Formula, Symmetry, System, observed, Functional, Remark, Result
MgHgBeS3, #156, "(11-20)-oriented surface, slab thickness = 5.8 Å", -, r2SCAN+rVV10, -, electron affinity χ 3.61 eV
Hf2TiSi2, #127, -, -, SCAN+rVV10, -, volume 16.8 Å³/atom
RuZn4, #87, -, -, GGA-PBEsol, -, DOS near EF (about ±0.2 eV) 0.412 states/eV per atom; Hill-averaged shear modulus GH 49.71 GPa; VRH-averaged elastic modulus E 133.2 GPa; stiffness matrix element C11 197.2 GPa; stiffness matrix element C12 93.49 GPa; stiffness matrix element C13 127.7 GPa
CdZn2STe2, #44, "chlorine-for-sulfur substitution, 1 in every 5 substituted", -, r2SCAN+SOC, doubtful: it includes the strain energy of another functional's geometry, energy of substitution 0.96 eV
CaTiGeO5, #15, "chlorine-for-oxygen substitution (next to 1 Ge), 1 in every 20 substituted", -, HISS, doubtful, calculated widest band gap in the vicinity of the Fermi level 2.947 eV
TaNi5, C2/m, "(100) surface, 7.6 Å film", -, GGA-PBEsol, -, specific surface energy 2.72 J/m^2
Cu2ZrTe3, #12, -, -, r2SCAN+D3(BJ), -, volume 24.7 Å³/atom
Hf5N4, #166, "(10-11)-oriented surface, slab thickness = 11.0 Å", -, TM, "doubtful: the cells may differ in a second way, such as a distortion that only some of them made, so their differences needn't come from the stated change", DOS near EF (about ±0.2 eV) 0.455 states/eV per atom
CuSiO3, Pmma, "Sn substituting for Si, 25% Sn", -, r2SCAN+rVV10, not the ground state, a-axis length 8.215 Å; lattice constant b 2.915 Å; lattice parameter c 4.814 Å; average bond length at the dopant site (4 nearest neighbors) 1.930 Å; change in average atomic volume 2.899 %
Sc2PdZn6, #12, -, -, SevenNet-0 (machine-learned potential), doubtful: it relaxed to a cell whose proportions differ from the given one's by over 8%, "Hill-averaged shear modulus GH 9.80 GPa; VRH-averaged elastic modulus E 28.26 GPa; polycrystalline Poisson's ratio ν (Hill average) 0.442; speed of sound (longitudinal, polycrystalline) 3.846 km/s; polycrystalline transverse sound velocity 1.238 km/s; θD from elastic constants 163.2 K"
KAu3Sn3, #59, "(001)-oriented surface, slab thickness = 9.3 Å", -, r²SCAN, -, mean nearest-neighbour distance 2.895 Å; distance between the top and bottom atomic planes of the slab 7.451 Å; minimum interatomic distance 2.773 Å
AuGa5Te8, #5, "neutral interstitial tellurium, 56-atom cell, chemical potentials of the pure elements", -, SevenNet-0 (machine-learned potential), -, formation enthalpy 1.19 eV
In2Ga8P5Sb5, #8, "neutral antimony vacancy (site 1 of 5), 40-atom cell, chemical potentials of the pure elements", -, r²SCAN, doubtful, formation enthalpy 2.48 eV
MoCoSi, #216, "(110)-oriented surface, slab thickness = 9.7 Å", -, GGA-PBEsol, -, mean nearest-neighbour distance 2.310 Å; distance between the top and bottom atomic planes of the slab 7.974 Å; minimum interatomic distance 2.227 Å
monoclinic KO3Cl, #11, -, volume = 17.05 Å³/atom (diffraction), MACE-MPA-0 (machine-learned potential), -, volume 19.1 Å³/atom
CaCo2In9, #191, "rhodium-for-cobalt substitution, 1 in every 6 substituted", -, r2SCAN+rVV10, -, energy of substitution -1.46 eV
Sc3RuAl3Sn2, #189, "(10-10)-oriented surface, slab thickness = 12.0 Å", -, r²SCAN, -, specific surface energy 1.18 J/m^2
BaHOI, #62, -, -, r²SCAN, -, calculated widest band gap in the vicinity of the Fermi level 4.720 eV; calculated energy of the lowest unoccupied state relative to the highest occupied state 4.720 eV
Pd2Au3AgIn3, #189, "neutral indium-on-gold antisite defect, 27-atom supercell", -, GAM, -, DOS near EF (about ±0.4 eV) 0.311 states/eV per atom
HgZn2O3, #43, "(010)-oriented surface, slab thickness = 10.2 Å", -, PET-OMat-S (machine-learned potential), -, specific surface energy 0.50 J/m^2
RbCaBrI2, #11, -, -, GGA-PBEsol, -, incompressibility 11 GPa
4H-zinc sulfide, -, "cobalt-for-zinc substitution (site 2 of 2), 1 in every 16 substituted", -, r2SCAN+rVV10, -, energy of substitution 1.10 eV
Hg3ZnS4, #8, "(010)-oriented surface, slab thickness = 10.1 Å", -, r2SCAN+rVV10, -, specific surface energy 0.41 J/m^2
CaRhZn, #62, "(010)-oriented surface, slab thickness = 8.7 Å", -, r2SCAN+SOC, -, DOS near EF (about ±0.2 eV) 0.374 states/eV per atom
Mg9In2Sn, #123, -, -, GGA-PBEsol, -, DOS near EF (about ±0.4 eV) 0.399 states/eV per atom
BaCu2Al, -, "(10-10) film, about 7 Å thick (on the ordered crystal's own axes), with Ag for the outermost Cu", -, r²SCAN, doubtful, DOS near EF (about ±0.2 eV) 0.482 states/eV per atom
Zr2BiO2, #139, "(101)-oriented surface, slab thickness = 10.6 Å", -, DFT-LDA, -, work function 2.92 eV
Fe2Pt2Ni5, #12, "(001)-oriented surface, slab thickness = 12.5 Å", -, GGA-PBEsol, -, specific surface energy 1.90 J/m^2
Co2PtAl3, #123, -, -, r²SCAN, -, E_form -0.67 eV/atom
Hf2ZrSnS8, #6, -, -, r2SCAN+rVV10, doubtful: it includes the strain energy of another functional's geometry, E_form -1.53 eV/atom
Ga2PAs, #26, "aluminum-for-gallium substitution (site 4 of 4), 6.25% Al-doped", -, HSE, -, a-axis length 3.942 Å; lattice constant b 7.888 Å; lattice parameter c 11.13 Å; average bond length at the dopant site (4 nearest neighbors) 2.410 Å; change in average atomic volume 0.033 %
Cs2SrCdCl6, #225, "neutral cesium vacancy, 30-atom supercell", -, r2SCAN+D4, -, net magnetic moment of the simulation cell (spin only) 1 Bohr magnetons; max. atomic spin moment ms 0.075 Bohr magnetons